{"formula": "tetragonal Ti2NbBi", "sg": "P4/mmm", "xc": "LDA", "computed energy gap [eV]": 0.00}
{"formula": "delta-Al3Ni2", "xc": "TM", "volume per atom [Å3/atom]": 13.4}
{"formula": "orthorhombic CuSbTe", "sg": "Pnma", "xc": "HSE06", "formation energy [eV per atom]": -0.15}
{"formula": "CdZn4O5", "sg": "R3m", "xc": "TPSSh", "computed energy gap [eV]": 1.03}
{"formula": "rhombohedral TaNbW2C3", "sg": "R3m", "xc": "PBEsol", "average DOS within approximately ±0.2 eV of the Fermi level [states/eV per atom]": 0.427, "Hill shear modulus [GPa]": 154.2, "Young's modulus (Voigt–Reuss–Hill average) [GPa]": 397.6, "single-crystal elastic constant C11 [GPa]": 539.1, "single-crystal elastic constant C12 [GPa]": 163.5, "single-crystal elastic constant C13 [GPa]": 227.2}
{"formula": "cubic Zr2WAu", "sg": "Fm-3m", "xc": "HSE12s", "single-crystal elastic constant C44 [GPa]": 66.92, "VRH Poisson's ratio": 0.341, "longitudinal sound speed in the polycrystalline material [km/s]": 4.437, "transverse elastic wave velocity in the polycrystal [km/s]": 2.182, "θD from elastic constants [K]": 273.2}
{"formula": "tetragonal MgHgS2", "sg": "P-4m2", "case": "-3% strain applied along the [100] axis", "xc": "r2SCAN", "remark": "without LO-TO splitting", "ω_max(Γ) [cm-1]": 351}
{"formula": "orthorhombic Co10SiGe", "sg": "Imm2", "xc": "MACE-MPA-0 (machine-learned potential)", "volume per atom [Å3/atom]": 11.0}
{"formula": "tetragonal Ba10CaLa", "sg": "I4/mmm", "case": "+2% biaxial strain parallel to (100)", "xc": "r2SCAN", "average DOS within approximately ±0.4 eV of the Fermi level [states/eV per atom]": 1.496, "energy difference ΔE with respect to the unstrained lattice [meV per atom]": 3.250, "mean biaxial stress (tension positive) [GPa]": 0.405}
{"formula": "Cu", "sg": "Fm-3m", "xc": "WC", "average DOS within approximately ±0.2 eV of the Fermi level [states/eV per atom]": 0.300, "average Fermi velocity [10⁵ m/s]": 10.85, "orientationally averaged unscreened plasma frequency [eV]": 9.046, "ρ × λ (directional average) [10⁻¹⁶ Ω m²]": 6.564, "experiment": "plasma energy 9.3 eV (bulk)"}
{"formula": "triclinic TaNbW2Mo8", "sg": "P-1", "case": "+1.2% biaxial strain parallel to (100)", "xc": "r2SCAN", "average DOS within approximately ±0.4 eV of the Fermi level [states/eV per atom]": 0.474, "mean biaxial stress (tension positive) [GPa]": 4.989}
{"formula": "tetragonal IrNiIn4", "sg": "P4/mmm", "xc": "HISS", "computed energy gap [eV]": 0.00}
{"formula": "Zn4SSe2Te", "sg": "Pmm2", "xc": "HSE06", "lattice constant a [Å]": 4.070, "b-axis lattice constant [Å]": 4.071, "unit-cell edge length c [Å]": 11.44, "crystallographic density Dx [g/cm3]": 5.073, "mean distance to the closest neighbouring atom [Å]": 2.463, "shortest Te–neighbor distance in the first coordination shell [Å]": 2.609}
{"formula": "tetragonal MoCrN", "sg": "P4/nmm", "case": "in the NbCrN lattice", "xc": "MACE-MPA-0 (machine-learned potential)", "remark": "without LO-TO splitting", "ω_max(Γ) [cm-1]": 509}
{"formula": "InGa2B2Bi5", "sg": "R3m", "xc": "HSE12s", "volume per atom [Å3/atom]": 28.4}
{"formula": "orthorhombic PdSbAs", "sg": "Pmn2_1", "case": "+1.6% biaxial strain parallel to (001)", "xc": "PBEsol", "remark": "without LO-TO splitting", "ω_max(Γ) [cm-1]": 225}
{"formula": "CdZn3Te4", "sg": "Amm2", "xc": "r2SCAN", "crystallographic density Dx [g/cm3]": 5.631, "mean distance to the closest neighbouring atom [Å]": 2.671, "lattice constant a [Å]": 4.395, "b-axis lattice constant [Å]": 8.811, "unit-cell edge length c [Å]": 12.47, "mean Te–neighbor distance (4 nearest neighbors) [Å]": 2.698}
{"formula": "cesium bismuth bromide perovskite", "xc": "GW (G₀W₀@r2SCAN)", "computed smallest valence-to-conduction band gap at the same k-point [eV]": 4.219, "experiment": "optical gap 2.84 eV (spectroscopic ellipsometry)"}
{"formula": "hexagonal BaPd2Al", "sg": "P6_3/mmc", "xc": "HSE06", "computed energy gap [eV]": 0.00}
{"formula": "trigonal SrAl2H2", "sg": "P-3m1", "xc": "HSE06", "formation energy [eV per atom]": -0.35}
{"formula": "monoclinic Cs2KCo3Se6", "sg": "C2/m", "case": "-1.2% biaxial strain parallel to (100)", "xc": "HSE06", "volume per atom [Å3/atom]": 22.6}
{"formula": "monoclinic Ag2CdGeSe3Te", "sg": "Cm", "case": "+0.8% biaxial strain parallel to (010)", "xc": "PBEsol", "volume per atom [Å3/atom]": 27.2}
{"formula": "Ag5Al", "sg": "P4/mmm", "case": "-0.75% uniaxial strain along [100]", "xc": "EAM (force field)", "remark": "without LO-TO splitting", "ω_max(Γ) [cm-1]": 242}
{"formula": "CsAlTe2", "sg": "I4/mcm", "xc": "PET-MAD-S 1.6 (machine-learned potential)", "lowest zone-center optical phonon frequency (negative if imaginary) [cm-1]": 39.06, "lattice thermal conductivity at 300 K, averaged over x, y and z [W/(m K)]": 1.398, "lattice contribution to the thermal conductivity normal to the c axis at 300 K [W/(m K)]": 0.646, "c-axis lattice thermal conductivity at 300 K [W/(m K)]": 2.902, "orientation-averaged phonon thermal conductivity at 300 K for isotopically pure material [W/(m K)]": 1.409}